## cubic CsO4Br (F-43m), on the lattice of CsO4Cl
HSE06 results
calculated band gap: 5.67 eV

## tetragonal W5Mo4 (I4/mmm)
MACE-MPA-0 (machine-learned potential) results
remark: without LO-TO splitting
highest zone-center phonon: 244 cm⁻¹

## bcc vanadium
PBEsol+DMFT results
largest lasting moment of a d shell in the paramagnet: 0.342 μB
largest instantaneous moment of a d shell: 1.931 μB
mass enhancement of the quasiparticles: 1.359

## tetragonal TiPd2Zn (I4/mmm)
PET-OMAD-S (machine-learned potential) results
elastic constant C44: 80.84 GPa
Poisson's ratio (Hill average): 0.336

## TiAl (P4/mmm)
OFR2 results
calculated band gap: 0.00 eV
lab value: TiAl (phase not stated): band gap = 0 eV (metallic, no gap)

## ScGaAl2N4 (Pmm2), +4.5% biaxial strain in the (001) plane, other dimensions held
r2SCAN results
calculated band gap: 3.06 eV

## PdNi2AgSn2 (Cmmm)
r²SCAN+SOC results
volume: 17.8 Å³ per atom

## orthorhombic Ga2InNSb2 (Imm2)
LDA results
lowest optical phonon at the zone centre (negative if imaginary): 53.51 cm⁻¹

## orthorhombic TiCo5 (Cmmm), on the lattice of TiIr5
LDA results
remark: doubtful
density of states within about 0.2 eV of the Fermi level: 1.350 states/eV per atom
spin polarisation near the Fermi level: -65.46 %
largest spin moment on one atom: 1.583 μB

## monoclinic silver tantalate (C2/m), +0.8% biaxial strain in the (010) plane
r2SCAN results
volume: 14.4 Å³ per atom
lab value: unstrained AgTaO3 (R3c): volume = 12.10 Å³/atom (diffraction)

## rhombohedral ScTaC2 (R3m)
LDA results
density of states within about 0.2 eV of the Fermi level: 0.345 states/eV per atom
mean Fermi velocity: 2.287 10⁵ m/s

## tetragonal CaGeN (P4/nmm)
HISS results
density of states within about 0.2 eV of the Fermi level: 0.142 states/eV per atom

## RbInO2 (R-3m)
MACE-MPA-0 (machine-learned potential) results
bulk modulus: 76 GPa

## rhombohedral Ga7P3As2Sb2 (R3m), +2.4% shear strain between [11-20] and [0001]
PET-OMat-S (machine-learned potential) results
lowest optical phonon at the zone centre (negative if imaginary): 30.84 cm⁻¹

## tetragonal MgZn4SSe4 (I-4m2), +1% uniaxial strain along [001]
optB88-vdW results
volume: 23.4 Å³ per atom

## tetragonal Mg3Sc4Ti (P4/mmm)
HSE06 results
calculated band gap: 0.00 eV